Simulation summary

CeAgSi₂ [Cmcm, No. 63] by PBE -> enthalpy of formation -0.5 eV per atom
Sr₃LaP₃ [C2, No. 5] by r2SCAN -> enthalpy of formation -1.4 eV per atom
CaY₂C [P3̄m1, No. 164], without spin polarization by r2SCAN -> mean atomic volume 27 Å³/atom
RhPSe [P2₁3, No. 198] by HSE06 with spin-orbit coupling -> calculated energy gap 1.8 eV
EuB2O3F2 [P321] by r2SCAN -> calculated smallest direct gap 2.87 eV
RbInS₂ [I4̄2d, No. 122] by HSE06 -> calculated smallest direct gap 2.88 eV
HfZrN₃ [C2/m, No. 12] by PBEsol, fully quasi-harmonic -> mean linear thermal expansion coefficient at 300 K (full QHA, PBEsol) 7.6 ppm/K
CaCoV₂O₅ [C222₁, No. 20] by r2SCAN+U -> enthalpy of formation -2.4 eV per atom
Sr₃Fe₂O₅ [Immm, No. 71] by r2SCAN linear response -> spin-wave bandwidth (linear response) 71 meV, Weiss temperature from linear-response exchange parameters -426 K, spin-wave velocity vsw from linear-response theory 31.9 km s⁻¹
strontium chlorate (Sr(ClO₃)₂) [Fdd2, No. 43] by r2SCAN -> crystal density 3.11 g/cm³, energy relative to competing phases 115 meV atom⁻¹, atomization energy per atom 3.24 eV per atom; vs experimental value: density = 3.15 g/cm³ (288 to 298 K)
vacancy-ordered double perovskite rubidium hexabromopalladate(IV) [Fm3̄m, No. 225] by HSE06 -> calculated energy gap 1.4 eV
TlInSi2Se6 [Fdd2] by HSE06 -> calculated energy gap 2.7 eV
scandium sesquiselenide (Sc₂Se₃) [C2/m, No. 12] by r2SCAN+rVV10 -> mean atomic volume 24 Å³/atom
Li₂CrO₃ [Fdd2, No. 43] by r2SCAN+U -> largest local moment 1.70 Bohr magnetons, magnetisation μ0M 0.46 T, energy advantage of parallel spin alignment over the best alternative arrangement 9 meV per magnetic atom
TlMn2AuTe4 [Imma] by r2SCAN+rVV10 (remark: the magnetic order is undecided) -> magnetization M 0.5 μB/atom
RbNaMn₂P₂ [P4mm, No. 99] by r2SCAN+rVV10 -> magnetization M 0.0 μB/atom
LuPt₂Si₂ [C2/m, No. 12] by r2SCAN -> crystal density 12.16 g/cm³, energy relative to competing phases 29 meV atom⁻¹, atomization energy per atom 6.06 eV per atom, Fermi-level density of states 0.28 per eV per atom
ZrV₂H₄ [I4₁/a, No. 88] by r2SCAN -> crystal density 5.64 g/cm³, energy relative to competing phases 32 meV atom⁻¹, atomization energy per atom 3.86 eV per atom, Fermi-level density of states 0.47 per eV per atom
Na2LiPd3 [P63/mmc] by r2SCAN -> mean atomic volume 17 Å³/atom
Tl2CdGeTe4 [I-42m] by r2SCAN -> crystal density 6.96 g/cm³, energy relative to competing phases -6 meV atom⁻¹, atomization energy per atom 2.62 eV per atom
KNa2ZnH5 [I4/mcm] by r2SCAN -> mean atomic volume 14 Å³/atom
TiFe₃Co₈Al₄ [R3̄m, No. 166] by r2SCAN -> largest local moment 2.97 Bohr magnetons, magnetisation μ0M 1.01 T, magnitude of the spin polarization at the Fermi level 90 %, energy advantage of parallel spin alignment over the best alternative arrangement 11 meV per magnetic atom
ZrTiBe₄ [F4̄3m, No. 216] by r2SCAN -> G-modulus 97 GPa, modulus of elasticity 227 GPa
Rb2NbOCl5 [I4mm] by r2SCANh -> calculated energy gap 3.1 eV
CrBrCl [I41md] by r2SCAN+U -> enthalpy of formation -1.2 eV per atom
KRuO₃ [Pm3̄m, No. 221] by r2SCAN+rVV10 -> largest local moment 1.21 Bohr magnetons, magnetisation μ0M 0.00 T, energy advantage of parallel spin alignment over the best alternative arrangement -209 meV per magnetic atom
UFe₂P₂ [I4/mmm, No. 139] by PBE -> mean atomic volume 14 Å³/atom
HoAl₃ [Pm3̄m, No. 221] by PBE -> mean atomic volume 19 Å³/atom; vs experimental value: HoAl3 (R-3m): volume = 18.98 Å³/atom (diffraction)
RbLu₂F₇ [Cmmm, No. 65] by r2SCAN -> mean atomic volume 16 Å³/atom
Ba₂TiReO₆ [P4/mmm, No. 123] by r2SCANh -> magnetization M 0.0 μB/atom
scandium oxysulphide (Sc₂O₂S) [P6₃/mmc, No. 194] by HSE06 -> calculated smallest direct gap 3.76 eV, crystal density 3.80 g/cm³
MgTiIrAl [F4̄3m, No. 216] by r2SCAN -> magnetization M 0.0 μB/atom